Simulation summary

Q: What does HSE06 give for TbBiO<sub>3</sub> (No. 161) (remark: 4f levels left out)?
A: The calculated direct band gap is 4.71 eV.

Q: What does HSE06 give for Zn<sub>2</sub>TeS (No. 122)?
A: The calculated direct band gap is 2.58 eV.

When CsSb2S4 (P-1) is measured, the band gap is 2.05 eV (experimental gap quoted from McCarthy and Kanatzidis).
Task: estimate the HSE06 result for CsSb<sub>2</sub>S<sub>4</sub> (No. 2).
Answer: calculated direct band gap 2.31 eV and calculated SOC-corrected band gap 1.91 eV

Task: estimate the HSE06 result for Mg<sub>3</sub>Te<sub>2</sub>Se (No. 9).
Answer: calculated direct band gap 3.20 eV

Q: What does HSE06 give for Zn<sub>3</sub>TeSe<sub>2</sub> (No. 44)?
A: The calculated direct band gap is 1.99 eV, the theoretical density is 5.33 g/cm^3 and the formation energy with respect to competing phases is 16 meV atom⁻¹.

Q: What does HSE06 give for Ca4YO(BO3)3 (Cm)?
A: The calculated direct band gap is 6.25 eV.

Q: What does HSE06 give for Sr2MnAs2 (Ibam)?
A: The calculated direct band gap is 1.82 eV and the calculated SOC-corrected band gap is 1.74 eV.

Task: estimate the HSE06 result for Lu3Au3Bi4 (I-43d).
Answer: calculated direct band gap 0.75 eV and theoretical density 12.90 g/cm^3